{"formula": "MoSSe7W2Zr", "sg": "Pm, #6", "xc": "r2SCAN+D3(BJ)", "V/N [A^3/atom]": 21.2}
{"formula": "CaLaS2", "sg": "P4/mmm, #123", "xc": "SevenNet-l3i5 (machine-learned potential)", "V/N [A^3/atom]": 24.7}
{"formula": "α-Sr2VO4", "sg": "I4/mmm", "xc": "r2SCAN", "V/N [A^3/atom]": 13.1, "lab value": "volume = 13.22 Å³/atom (diffraction)"}
{"formula": "AgCuIn2Se2Te2", "sg": "C2, #5", "xc": "MACE-MPA-0 (machine-learned potential)", "V/N [A^3/atom]": 30.1}